DFT results

compound	space group	case	functional	remark	result	experiment
ordered Sr0.5Ca0.5S	P4/mmm	-	r²SCAN+rVV10	-	theoretical density 3.17 g/cm^3; energy above the convex hull of competing phases 32 meV/atom; cohesion energy 5.03 eV atom⁻¹	-
BaV2O5(SeO3)	Pnma	-	r²SCAN	-	r2SCAN high-frequency relative permittivity 4.23	-
MnIrGa (10-13) surface	P63/mmc	-	r²SCAN	-	work function Φ 4.11 eV	-
HgTiTeO6 (100) surface	Pna21	-	r²SCAN	with the NH3 split	E_ads(NH3) on a metal or metalloid ion -1.42 eV; adsorption energy difference (H2O minus NH3) at a metal or metalloid cation site 0.57 eV	-
Ba2Y2(CN2)5	C2/m	-	HSE	-	calculated bandgap 3.37 eV	-
GdBi16ScAs6Te18	P1	-	r²SCAN+rVV10	-	incompressibility 33 GPa	-
BiHfTaO6	Pna21	-	r²SCAN	-	theoretical density 9.29 g/cm^3; energy above the convex hull of competing phases 32 meV/atom; cohesion energy 6.58 eV atom⁻¹	-
ScHf2Ti6N9	P-31m	-	r²SCAN	-	volume per atom 10.2 Å³ per atom	-
Pt9As6Te2	Fm-3m	-	r²SCAN+rVV10	-	volume per atom 20.8 Å³ per atom	-
PdBi2	Pa-3	-	r²SCAN+rVV10	-	volume per atom 25.5 Å³ per atom	PdBi2 (I4/mmm): volume 24.46 Å³/atom (diffraction)
PoO(TeO3)	Pnma	-	HSE	-	min[E_CB2(k) − E_CB1(k)] for k near the CBM (HSE06, up to 5 eV) 0.00 eV	-
CsBa11La4Au24Zn8	P6/mmm	face: (0 0 1)	r²SCAN	-	minimum surface energy among terminations of the (001) plane 0.16 J/m^2; work function Φ of the (001) surface (lowest-energy termination) 1.86 eV	-